DFT results

DFT-r2SCAN predicts that post-perovskite magnesium metasilicate has a lattice constant a of 2.684 Å, a lattice constant b of 9.080 Å and a lattice constant c of 6.650 Å. Experimentally, MgCu4Sn (F-43m) has a = 7.042 Å. DFT-r2SCAN gives cubic MgCu<sub>4</sub>Sn (F-43m, no. 216) a lattice constant a of 6.990 Å. DFT-HSE06 predicts that Se substituting for O (3-fold site) in fergusonite YNbO4 (C2/c) (1 in 16) has a lattice constant a of 7.233 Å, a lattice constant b of 11.31 Å, a lattice constant c of 5.157 Å, a mean distance from the doped site to its nearest neighbour of 2.465 Å and a change in volume per atom of 6.578 %. DFT-r2SCAN predicts that orthorhombic Ti<sub>3</sub>NTe (Cmcm, no. 63) has a lattice constant a of 3.367 Å, a lattice constant b of 11.14 Å and a lattice constant c of 8.019 Å. DFT-PBEsol predicts that manganese incorporated on the cobalt sublattice (Mn<sub>Co</sub>) in trigonal IrRhCoCu (P3m1, no. 156) (1 of 9 replaced) has a lattice constant a of 2.646 Å, a lattice constant c of 8.349 Å, a mean distance from the doped site to its 12 nearest neighbours of 2.593 Å and a change in volume per atom of -0.032 %. DFT-r2SCAN predicts that RuIr3 (I4/mmm) has a lattice constant a of 3.826 Å and a lattice constant c of 7.657 Å. r2SCAN+rVV10 predicts that chromium incorporated on the antimony sublattice (Cr<sub>Sb</sub>) in rhombohedral SnSb<sub>2</sub>Te<sub>4</sub> (R-3m, no. 166) (1 of 8 replaced) has a lattice constant a of 4.301 Å, a lattice constant c of 41.96 Å, a mean distance from the doped site to its 6 nearest neighbours of 2.840 Å and a change in volume per atom of -1.762 %. DFT-r2SCAN predicts that gold incorporated on the palladium sublattice (Au<sub>Pd</sub>) (next to 4 La and 8 Pd) in tetragonal LaPd<sub>6</sub>Bi (P4/mmm, no. 123) (1 of 24 replaced) has a lattice constant a of 4.200 Å, a lattice constant c of 8.159 Å, a mean distance from the doped site to its 12 nearest neighbours of 2.984 Å and a change in volume per atom of 0.581 %. DFT-r2SCAN predicts that cobalt incorporated on the nickel sublattice (Co<sub>Ni</sub>) (site 1 of 2) in hexagonal FePdNi<sub>6</sub> (P-6m2, no. 187) (1 of 18 replaced) has a lattice constant a of 5.048 Å, a lattice constant c of 4.108 Å, a mean distance from the doped site to its 12 nearest neighbours of 2.514 Å and a change in volume per atom of 0.076 %. DFT-r2SCAN predicts that cadmium incorporated on the copper sublattice (Cd<sub>Cu</sub>) in monoclinic CuHgF<sub>5</sub> (C2/m, no. 12) (1 of 4 replaced) has a lattice constant a of 7.788 Å, a lattice constant b of 8.142 Å, a lattice constant c of 3.889 Å, a mean distance from the doped site to its 6 nearest neighbours of 2.154 Å and a change in volume per atom of 5.244 %. DFT-r2SCAN gives thallium incorporated on the cesium sublattice (Tl<sub>Cs</sub>) in triclinic Cs<sub>2</sub>Hg<sub>3</sub>I<sub>8</sub> (P1, no. 1) (1 of 4 replaced) a lattice constant a of 7.465 Å, a lattice constant b of 7.901 Å, a lattice constant c of 11.58 Å, a mean distance from the doped site to its 8 nearest neighbours of 3.791 Å and a change in volume per atom of -1.949 %. As measured, TaNO (P21/c) has a = 4.968, b = 5.037, c = 5.185 Å (powder, on the paper's own axes). DFT-r2SCAN gives β-TaNO a lattice constant a of 4.980 Å, a lattice constant b of 5.042 Å and a lattice constant c of 5.196 Å.